- Cd5Se3Te2 (Imm2, No. 44), -0.8% biaxial strain in the (010) plane: PET-OMAD-S+D3(BJ) (machine-learned potential) average volume per atom 29 Å3/atom
- Ta2O5 (Pmmn, No. 59), -3% biaxial strain in the (001) plane: r2SCAN+SOC average volume per atom 13 Å3/atom [measured: unstrained Ta2O5 (Pmmm): volume 12.73 Å³/atom (diffraction)]
- Sc2SiS (R-3m): PET-OMAD-S (machine-learned potential) average volume per atom 18 Å3/atom
- Mo5W2Ta (I4/mmm, No. 139): mBEEF average volume per atom 16 Å3/atom
- ZnPdPt (I4mm, No. 107): HSE06 average volume per atom 14 Å3/atom
- Sr3Cu2O5 (Immm): MACE-MPA-0 (machine-learned potential) average volume per atom 14 Å3/atom
- Al5P3Sb2 (I-4m2, No. 119): r2SCAN average volume per atom 24 Å3/atom
- LaRbSeTe (R3m, No. 160): PBEsol average volume per atom 36 Å3/atom
- SnTi2Mg (P4/mmm, No. 123): PBEsol average volume per atom 18 Å3/atom
- VAuBeO4 (I-4, No. 82): r2SCAN+D3(BJ) average volume per atom 13 Å3/atom
- Pt2P3N (P2_1, No. 4), -1.5% uniaxial strain along [010]: MACE-MPA-0 (machine-learned potential) average volume per atom 14 Å3/atom
- rock-salt InTe: SevenNet-l3i5 (machine-learned potential) average volume per atom 31 Å3/atom [measured: volume 29.22 Å³/atom (diffraction)]
- ZnNi3 (P4/mmm, No. 123): HSE06 average volume per atom 11 Å3/atom
- wurtzite CdSe (P63mc): PBEsol average volume per atom 28 Å3/atom [measured: volume 28.05 Å³/atom (diffraction)]
- CuNa2AsTe4 (I-42m, No. 121): WC average volume per atom 33 Å3/atom
- Cs3Na3As2 (R-3m): SevenNet-l3i5 (machine-learned potential) average volume per atom 41 Å3/atom
- SnCdCu2S2Se2 (C2, No. 5), -0.75% biaxial strain in the (001) plane: PET-OMAD-S (machine-learned potential) average volume per atom 22 Å3/atom
- Al3Zr5HfN3 (Cm, No. 8): PET-OMat-S (machine-learned potential) average volume per atom 16 Å3/atom
- Zn4AuPt3 (P4/mmm, No. 123): r2SCAN average volume per atom 15 Å3/atom
- Sr2CaRuSe6 (I4/m): rev-vdW-DF2 average volume per atom 26 Å3/atom
- Ni5Zr (Cmmm, No. 65): LDA average volume per atom 12 Å3/atom
- SrPdGe3 (Fmm2): r2SCAN average volume per atom 21 Å3/atom
- W2HgZn3O8 (P1, No. 1), -1.2% uniaxial strain along [001]: PET-MAD-S 1.6 (machine-learned potential) average volume per atom 14 Å3/atom
- Sc3In3Ga2N8 (P2/m), +1.2% biaxial strain in the (010) plane: r2SCAN average volume per atom 12 Å3/atom
- Sc3Se2S2 (C2/m, No. 12): r2SCAN average volume per atom 21 Å3/atom
- Ni5CoFe2 (P2/m, No. 10): EAM (force field) average volume per atom 11 Å3/atom
- Rb2Ra2S3 (C2/m): HSE06 average volume per atom 43 Å3/atom
- LiGeN (P6_3mc, No. 186): r2SCAN average volume per atom 12 Å3/atom
- GaSb3Se4Te2 (R3m, No. 160), +0.8% biaxial strain in the (0001) plane: r2SCAN+rVV10 average volume per atom 28 Å3/atom
- TaZrN (P4/nmm, No. 129): r2SCAN+SOC average volume per atom 14 Å3/atom
- PbFCl-type LaSF: SOGGA average volume per atom 18 Å3/atom [measured: volume 19.09 Å³/atom (diffraction)]
- GeIn2Te4 (R3m, No. 160): r2SCAN+rVV10+SOC average volume per atom 30 Å3/atom